Computed values

Q: What does r2SCAN+rVV10 give for HfPSe (P4/nmm)?
A: The reflectance at a wavelength of 450 nm is 34 %, the reflectance at a wavelength of 550 nm is 31 %, the reflectance at a wavelength of 633 nm is 34 % and the reflectance at a wavelength of 650 nm is 35 %.

Q: What does hybrid DFT (HSE06) give for triclinic C13H8CuN4O6 (P-1)?
A: The calculated smallest direct gap is 2.26 eV.

Task: estimate the DFT (r2SCAN) result for orthorhombic AuAgSc3 (Cmcm).
Answer: enthalpy of formation -0.46 eV per atom

Task: estimate the r2SCAN+rVV10 result for monoclinic TlKRb2Cl4 (P2/m).
Answer: electric field gradient Vzz at K 0.33 ×10²¹ V/m², K-site field-gradient asymmetry parameter 0.23, K NQCC (absolute value) 0.483 MHz, maximum potassium nuclear quadrupole resonance (NQR) frequency 0.243 MHz, electric field gradient Vzz at Tl 1.34 ×10²¹ V/m² and Tl-site field-gradient asymmetry parameter 0.90

Task: estimate the DFT (r2SCAN) result for tetragonal AlMnV (I4mm).
Answer: V 3d partial density of states at the Fermi level per eV per V atom 0.43, Mn 3d partial density of states at the Fermi level per eV per Mn atom 0.25 and Al 3p partial density of states at the Fermi level per eV per Al atom 0.11

When VCsO3 (Pbcm) is measured, the bulk modulus is 62.9 GPa (single crystal, linear P-V fit, diamond-anvil single-crystal XRD).
Q: What does DFT (r2SCAN) give for orthorhombic VCsO3 (Pbcm)?
A: The bulk modulus K is 24 GPa.

Task: estimate the DFT (r2SCAN) result for LiMgRhH6 (P-43m).
Answer: electron DOS effective mass 1.2 m₀, 300 K effective density of conduction-band states NC 3.4e+19 cm⁻³, energy separation between the two lowest conduction bands 0.00 eV, effective mass (holes) 0.79 m₀, density of states effective mass of holes 4.9 m₀ and effective density of states for holes at T = 300 K 2.7e+20 cm⁻³

In the lab, MgSO4 (Pnma) shows a volume of 11.35 Å³/atom (293 K, diffraction).
Q: What does DFT (r2SCAN) give for β-MgSO4?
A: The mean atomic volume is 11.7 A^3/atom.

Task: estimate the DFT (r2SCAN) result for orthorhombic Au5Pt (Cmmm).
Answer: mean atomic volume 17.3 A^3/atom

Q: What does r2SCAN+rVV10 give for La4Bi2AsSe (P2/m)?
A: The ρλ along the worst axis is 34.4 ×10⁻¹⁶ Ω m².

Q: What does DFT (r2SCAN) give for tetragonal TaIrMgO6 (P42nm)?
A: The bulk modulus K is 201 GPa.

Task: estimate the DFT (r2SCAN) result for Cu3AsSe2S2 (Fmm2).
Answer: ρλ along the worst axis 99.7 ×10⁻¹⁶ Ω m²